DFT results

According to r²SCAN, the Cr_{Ta} defect in γ′-TaCo3 (1/8 substitution) has an a of 3.582 Å, an average of the 12 shortest interatomic distances from the doping site of 2.464 Å and a change in cell volume per atom of -1.524 %.
At the r²SCAN+D3(BJ) level, Bi substituting for Ta (next to 4 S and 2 Se) in Ta3MoS6Se2 [Imm2] (1 in 6) shows an a of 3.392 Å, a lattice constant b of 24.51 Å, a cell parameter along the c axis of 5.890 Å, an average of the 6 shortest interatomic distances from the doping site of 2.697 Å and a change in cell volume per atom of 4.461 %.
According to r²SCAN, hexagonal Rh6In3B2Sn2 [P-62m] has an a of 6.565 Å and a cell parameter along the c axis of 5.622 Å.
According to r²SCAN, the Ni_{Cu} defect in tetragonal Cu6GaO8 [I4/mmm] (1/12 substitution) has an a of 6.340 Å, a cell parameter along the c axis of 8.993 Å, an average of the 4 shortest interatomic distances from the doping site of 1.830 Å and a change in cell volume per atom of -0.672 %.
According to r²SCAN, the Sn_{V} defect in orthorhombic NiVO4 [Imma] (1/6 substitution) has an a of 5.771 Å, a lattice constant b of 6.183 Å, a cell parameter along the c axis of 6.537 Å, an average of the 6 shortest interatomic distances from the doping site of 2.035 Å and a change in cell volume per atom of -0.449 %.
At the GGA-PBEsol level, the Lu_{Sn} defect in cadmium tin phosphide chalcopyrite (1/8 substitution) shows an a of 5.862 Å, a cell parameter along the c axis of 11.74 Å, an average of the 4 shortest interatomic distances from the doping site of 2.614 Å and a change in cell volume per atom of 0.653 %.
At the r²SCAN level, the Pt_{Ti} defect in Cu3Au-type TiIr3 (1/8 substitution) shows an a of 3.855 Å, an average of the 12 shortest interatomic distances from the doping site of 2.718 Å and a change in cell volume per atom of 0.272 %.
Experimentally, HfPtGe (Pnma) has a = 6.603, b = 3.95, c = 7.617 Å (quoted from experiment, on the paper's own axes). According to r²SCAN, orthorhombic HfPtGe [Pnma] has an a of 6.623 Å, a lattice constant b of 3.959 Å, a cell parameter along the c axis of 7.656 Å, a calculated density of 14.76 g/cm3, an average nearest-neighbor distance of 2.585 Å and an average distance between Hf and its 15 nearest neighbours of 3.079 Å.
At the r²SCAN level, tetragonal V8Sn [I4/mmm] shows an a of 9.131 Å, a cell parameter along the c axis of 3.067 Å, a calculated density of 6.835 g/cm3, an average nearest-neighbor distance of 2.516 Å and a shortest interatomic distance d_min of 2.397 Å.
According to GGA-PBEsol, orthorhombic AlBN2 [C222] (+3% biaxial epitaxial strain on (110), i.e. {100} referred to the cubic parent cell) has an a of 3.843 Å, a lattice constant b of 4.068 Å and a cell parameter along the c axis of 8.470 Å.
At the r²SCAN level, the Sn_{Ga} defect (site 1 of 2) in monoclinic In5Ga2As7 [Cm] (1/6 substitution) shows an a of 7.385 Å, a lattice constant b of 4.267 Å, a cell parameter along the c axis of 24.38 Å, an average of the 4 shortest interatomic distances from the doping site of 2.710 Å and a change in cell volume per atom of 1.655 %.
According to r²SCAN, triclinic Ti2NbPd8 [P-1] has an a of 3.961 Å, a lattice constant b of 6.387 Å and a cell parameter along the c axis of 7.265 Å.
According to r²SCAN, orthorhombic In2Al3PSb4 [Imm2] has an a of 4.369 Å, a lattice constant b of 4.370 Å and a cell parameter along the c axis of 30.93 Å.
According to r²SCAN, the Mg_{Zn} defect in antiperovskite Ni3ZnC (1/8 substitution) has an a of 3.740 Å, an average of the 12 shortest interatomic distances from the doping site of 2.784 Å and a change in cell volume per atom of 0.663 %.
Measurements on Fe8N (I4/mmm) find a = 5.72, c = 6.292 Å (tetragonal, metastable phase, also written Fe16N2) and a density of 7.41 g/cm³ (α''). According to GGA-PBEsol, alpha″-Fe8N has an a of 5.571 Å, a cell parameter along the c axis of 6.142 Å, a calculated density of 8.027 g/cm3, an average nearest-neighbor distance of 2.007 Å and a shortest interatomic distance d_min of 1.801 Å.
According to r²SCAN, the Ge_{Sn} defect in orthorhombic SnZnCrSe4 [Imma] (1/4 substitution) has an a of 7.651 Å, a lattice constant b of 7.681 Å, a cell parameter along the c axis of 10.93 Å, an average of the 6 shortest interatomic distances from the doping site of 2.695 Å and a change in cell volume per atom of -1.588 %.
At the r²SCAN level, the Cr_{Mo} defect in scheelite-type calcium molybdate (1/4 substitution) shows an a of 5.201 Å, a cell parameter along the c axis of 11.46 Å, an average of the 4 shortest interatomic distances from the doping site of 1.665 Å and a change in cell volume per atom of -0.784 %.
According to GGA-PBEsol, tetragonal BaMn2PAs [I4mm] has an a of 3.789 Å, a cell parameter along the c axis of 12.91 Å, a calculated density of 6.325 g/cm3, an average nearest-neighbor distance of 2.475 Å and a shortest interatomic distance d_min of 2.247 Å.
According to r²SCAN, orthorhombic vanadyl difluoride [Pnn2] has an a of 5.380 Å, a lattice constant b of 7.379 Å and a cell parameter along the c axis of 5.179 Å.
According to GGA-PBEsol, the Li_{Pd} defect (site 3 of 6) in trigonal CoPd [P3m1] (5.56% Li doping) has an a of 2.632 Å, a cell parameter along the c axis of 25.26 Å, an average of the 12 shortest interatomic distances from the doping site of 2.696 Å and a change in cell volume per atom of -0.682 %.
At the r²SCAN+D3(BJ) level, As substituting for S (site 4 of 4) in TaWS4 [R3m] (1 in 16) shows an a of 3.250 Å, a cell parameter along the c axis of 36.74 Å, an average of the 3 shortest interatomic distances from the doping site of 2.575 Å and a change in cell volume per atom of 0.707 %.
At the r²SCAN level, trigonal TiRhP [P31m] shows an a of 6.251 Å and a cell parameter along the c axis of 3.653 Å.
According to HSE06+D3, the Se_{Sn} defect in 4H-tin(IV) sulfide [P63mc] (12.5% Se doping) has an a of 3.633 Å, an average of the 6 shortest interatomic distances from the doping site of 2.522 Å and a change in cell volume per atom of -0.898 %.
At the r²SCAN level, the Cl_{O} defect in anti-ThCr2Si2-type La2BiO2 (1/10 substitution) shows an a of 4.141 Å, a cell parameter along the c axis of 14.09 Å, an average of the 4 shortest interatomic distances from the doping site of 2.724 Å and a change in cell volume per atom of 2.149 %.